How well do first-principles methods describe C7H4O2ClF (P-1)?

Volume. Measurements give 11.02 Å³/atom (100 K, diffraction). Calculations give 10.52 Å³/atom with r²SCAN+rVV10.